Calculated properties

## SnSr2O4 (space group P21/m)
DFT-HSE06 results
computed bandgap energy: 4.12 eV
measured: SnSr2O4 (Cmce): optical gap = 4.6 eV (roughly, at an unstated temperature, by optical absorption)

## Pt10RhIr (space group I4/mmm), -1.5% biaxial strain parallel to (001)
DFT-HSE06 results
computed bandgap energy: 0.00 eV

## InGa6P7 (space group R3m)
r²SCAN+D3(BJ)-ATM results
computed bandgap energy: 1.52 eV

## h-MgO (space group P63/mmc), at 8 GPa
HLE17 results
computed bandgap energy: 5.03 eV
measured: MgO (NaCl type, Fm-3m) at ambient pressure: band gap = 8.0 eV

## CuBiSeO (space group P4/nmm), (001) biaxial strain, ε_∥ = +1.5%, ε_⊥ = 0
DFT-HSE06 results
computed bandgap energy: 1.05 eV
measured: unstrained CuBiSeO (ZrSiCuAs type, P4/nmm): band gap = 0.82 eV

## CuAgCaSi2 (space group F222)
DFT (LDA) results
computed bandgap energy: 0.00 eV

## AuRhO2 (space group R-3m), on the lattice of AuCoO2
DFT-PBEsol results
remark: doubtful: two programs disagree under PBEsol
computed bandgap energy: 0.37 eV

## CsBaGaCl6 (space group P312)
N12-SX results
computed bandgap energy: 5.03 eV

## MgRbSb (space group P4/nmm)
DD-PBE0 results
computed bandgap energy: 1.84 eV

## In2Rh (space group Fm-3m)
HISS results
computed bandgap energy: 0.00 eV

## ClF (space group P21/c), external pressure of 4.5 GPa
HSE06+D3 results
computed bandgap energy: 3.82 eV

## Te4As3PCl4 (space group P3m1)
HISS+SOC results
computed bandgap energy: 1.78 eV

## Ca2SeF2 (space group Fmmm)
PBE0 results
computed bandgap energy: 4.31 eV

## ZnSr2O2Cl2 (space group C2/m)
DFT-PBEsol results
computed bandgap energy: 3.84 eV
measured: ZnSr2O2Cl2 (I4/mmm): band gap = 3.66 eV (powder, 295 K, diffuse reflectance)

## CdGeN2 (space group R-3m)
DFT (LDA) results
computed bandgap energy: 0.00 eV

## PtIr2Si4 (space group R-3m), at 3 GPa
DFT-HSE06 results
computed bandgap energy: 0.00 eV

## AlCuTe2 (space group I-42d), -1.5% biaxial strain parallel to (100)
DFT-HSE06 results
computed bandgap energy: 2.27 eV
measured: unstrained AlCuTe2 (chalcopyrite, I-42d): band gap = 2.06 eV (300 K)

## Al3PAsSb (space group P3m1)
r²SCANh results
computed bandgap energy: 1.26 eV

## V2HfN3 (space group P-6m2)
DFT-HSE06 results
computed bandgap energy: 0.00 eV

## Zn4HgS3Te2 (space group Imm2)
DFT-r2SCAN results
computed bandgap energy: 0.71 eV

## high-pressure hexagonal Li2CO3
DD-PBE0 results
computed bandgap energy: 7.86 eV
measured: Li2CO3 (C2/c): optical gap = 7.5 eV (roughly, between 7.1 and 7.6 eV by the onset's assumed shape, at 295 K, by reflection electron energy loss spectroscopy)

## AlNiRuHf (space group F-43m)
DFT-HSE06 results
computed bandgap energy: 0.00 eV

## SnSiGe2 (space group R3m), external pressure of 0.5 GPa
TM results
computed bandgap energy: 0.00 eV

## α-GaAgO2
DD-r²SCANH results
computed bandgap energy: 2.50 eV
measured: band gap = 2.4 eV (α)